First-principles data

| formula | space group | system | theory | result | experimental value |
|---|---|---|---|---|---|
| As₄CaIn₂Sr₂ | P-1, #2 | neutral point defect Oᵢ, 36-atom cell | HSE06 | calculated maximum bandgap in the neighbourhood of the Fermi energy 0.808 eV; calculated energy gap between occupied and unoccupied states 0.808 eV | - |
| AgCl₄Cu₂Li | I-4, #82 | - | SOGGA | electron band mass 0.31 m_e | - |
| aluminum antimonide(100) surface | P4₂/mnm, #136 | 7.5 Å film | PBEsol+D3(BJ) | E_vac − E_VBM 4.5 eV | AlSb (F-43m): ionisation energy 5.2 eV |
| Cu₂Ga₂YZr | P-6m2, #187 | - | PET-OMat-S (machine-learned potential) | isotropic shear modulus μ (Hill approximation) 55.22 GPa; aggregate Young's modulus Y (VRH) 138.6 GPa; elastic stiffness coefficient c11 186.0 GPa; elastic stiffness coefficient c12 57.49 GPa; elastic stiffness coefficient c13 59.87 GPa; elastic stiffness coefficient c33 131.1 GPa | - |
| PtSn4-type IrSn₄ | - | - | r2SCAN | calculated band gap 0.0 eV | IrSn4 (I41/acd): band gap 0 eV (a metal, no gap) |
| La4InGa3 | R-3m | - | PET-MAD-S 1.6 (machine-learned potential) | lowest ω_opt(Γ) (< 0 if imaginary) 39.14 cm⁻¹ | - |
| polar orthorhombic zirconium dioxide(110) surface | - | 10.9 Å film | HSEsol | conduction band minimum below the vacuum level 1.5 eV | ZrO2 (phase not stated): electron affinity 2.5 eV |
| hafnium triselenide | P2₁/m, #11 | point defect Au_Hf, 1 in 8 | optB88-vdW | electronic density of states near the Fermi level (within about 0.4 eV) 0.251 states/eV per atom | - |
| HSbS2 | P-1 | neutral Sb interstitial, 32-atom cell, from the pure elements | r²SCAN+D3(BJ) | ΔE_f 1.9 eV | - |
| Mo₂NbSe₆ | Cm, #8 | - | TM | electronic density of states near the Fermi level (within about 0.4 eV) 0.400 states/eV per atom | - |
| Sc₃Te₄ | Pbam, #55 | neutral point defect Teᵢ, 28-atom cell, Sc-rich | PET-OMAD-S (machine-learned potential) | ΔE_f 4.2 eV | - |
| Br₃FeH₄N | P6₃, #173 | point defect S_N, 1 in 4 | r²SCAN+rVV10 | calculated maximum bandgap in the neighbourhood of the Fermi energy 0.897 eV; calculated energy gap between occupied and unoccupied states 0.000 eV | - |